Computed values

| Compound | Symmetry | Case | Functional | Remark | Result | expt. |
|---|---|---|---|---|---|---|
| CaLiAl | No. 189 | - | PBEsol | without LO-TO splitting | top zone-centre optical mode 304 cm^-1 | - |
| 4H-gallium selenide | - | +1% uniaxial strain along [11-20] | r2SCAN+D3(BJ) | - | calculated E_g^dir 1.378 eV | GaSe (P63mc): band gap 3.5 eV (film, 1 layer, 77 K, scanning tunnelling spectroscopy) |
| calcium tungstate | No. 88 | +3% uniaxial strain along [001], other dimensions held | HSE06+BSE | - | ground-state direct-exciton binding energy 1.591 eV; excitation energy of the lowest-lying bright excitonic state 4.627 eV; refractive index at 589 nm including excitonic effects 2.001 | unstrained CaWO4 (scheelite, I41/a): refractive index 1.918 (at 589 nm) |
| LiSnP | No. 166 | - | mBEEF | - | cell volume per atom 20 A^3/atom | - |
| MgZn2SeTe2 | No. 156 | - | HSE06 | - | calculated band gap 1.5 eV | - |
| Pt2NiAl3 | No. 160 | +0.5% biaxial strain in the (11-20) plane | r²SCAN | without LO-TO splitting | top zone-centre optical mode 322 cm^-1 | - |
| Cs2RbRhF6 | No. 148 | - | HSE06 | - | calculated E_g^dir 4.736 eV | - |
| calcium fluoroberyllate | No. 88 | - | r²SCAN | - | cell parameter a 4.834 Å; cell length c 11.10 Å; ρ_calc 3.204 g/cc; ⟨d_NN⟩ 1.694 Å; minimum distance from Ca to its nearest neighbors 2.341 Å; maximum distance from Ca to its first-shell neighbors 2.386 Å | - |
| sodium hexafluorozirconate | No. 162 | - | AM05 | doubtful | hole conductivity effective mass (directional harmonic mean) 8.256 m_0 | - |
| LaIn4AgS8 | No. 160 | - | r²SCAN | - | frequency of the lowest Γ-point optical mode (negative values denote imaginary frequencies) 31.27 cm^-1 | - |
| LaGd2Al3Te6 | P1 | - | PBEsol | - | formation energy from the elements -1.0 eV/atom | - |
| SrTaIr | P4/nmm | - | HSE12s | - | calculated band gap 0.0 eV | - |